Computed values

Compound & Space group & Case & Functional & Volume per atom [A^3/atom] & observed \\
\hline
T1-phase sodium niobate & - & ε$_{biax}$ = -1.5% in the (001) plane & PET-MAD-S 1.6 (machine-learned potential) & 11.5 & unstrained NaNbO3 (Pbcm): volume 11.88 Å³/atom (diffraction) \\
monoclinic NaZrAl$_{4}$ & Pm & - & DFT (PBEsol) & 19.0 & - \\
SnSi7 & Amm2 & - & DFT (PBEsol) & 21.6 & - \\
tetragonal ordered Ba$_{0.5}$Ca$_{0.5}$TiO$_{3}$ & P4/mmm & - & rigid-ion Morse (force field) & 12.1 & - \\